{"formula": "S6 Sn2 Ti1", "sg": "No. 162", "xc": "PBEsol+DMFT", "computed band gap [eV]": 0.6}
{"formula": "Mn1 Pt3 (0001)", "sg": "No. 194", "case": "film thickness 9.0 Å", "xc": "DFT-HSE06", "computed band gap [eV]": 0.0}
{"formula": "Au2 In2 Pd3 Sn1 (11-20)", "sg": "No. 160", "case": "film thickness 11.1 Å", "xc": "DFT-PBEsol", "computed band gap [eV]": 0.0}
{"formula": "Cs1 Mo1 O3 (110)", "sg": "No. 11", "case": "film thickness 8.0 Å", "xc": "PBEsol+SOC", "computed band gap [eV]": 0.7}
{"formula": "Hf1 O3 Pb1 (010)", "sg": "No. 11", "case": "film thickness 6.9 Å", "xc": "DFT-r2SCAN", "computed band gap [eV]": 3.5, "lab value": "bulk Hf1 O3 Pb1 (perovskite, Pbam): band gap = 3.4 eV (optical measurement)"}
{"formula": "Mo1 Sn5 (100)", "sg": "No. 140", "case": "film thickness 7.1 Å", "xc": "HSEsol", "computed band gap [eV]": 0.0}
{"formula": "Ag1 La1 Y1 Zn1", "sg": "No. 216", "xc": "r2SCAN+SOC", "computed band gap [eV]": 0.0}
{"formula": "Cr2 Sc1 W3", "sg": "No. 8", "xc": "DFT-PBEsol", "computed band gap [eV]": 0.0}
{"formula": "Nb1 Ti5", "sg": "No. 38", "xc": "DFT-r2SCAN", "computed band gap [eV]": 0.0}
{"formula": "Ge1 Mg1 Y1 (001)", "sg": "No. 139", "case": "film thickness 22.7 Å", "xc": "HSEsol", "computed band gap [eV]": 0.0}
{"formula": "Hf1 Mo1 Se10 Sn3", "sg": "No. 8", "xc": "TM", "computed band gap [eV]": 0.0}
{"formula": "Al1 Mo1 N2 (11-20)", "sg": "No. 156", "case": "film thickness 6.0 Å", "xc": "DFT-PBEsol", "computed band gap [eV]": 0.3}
{"formula": "ZrTe2", "sg": "P63mc", "xc": "HSE06+D3(BJ)", "computed band gap [eV]": 0.0}
{"formula": "BaRhPt2Ga4", "sg": "R-3m", "case": "(10-10) surface, 6.1 Å film", "xc": "HISS", "computed band gap [eV]": 0.0}
{"formula": "Ge2 I6 Sr1", "sg": "No. 12", "case": "two-dimensional crystal, 2-layer-thick film", "xc": "HSE12", "computed band gap [eV]": 3.3}
{"formula": "Cs2 In1 O4 Sc1", "sg": "No. 10", "xc": "DFT-r2SCAN", "computed band gap [eV]": 3.0}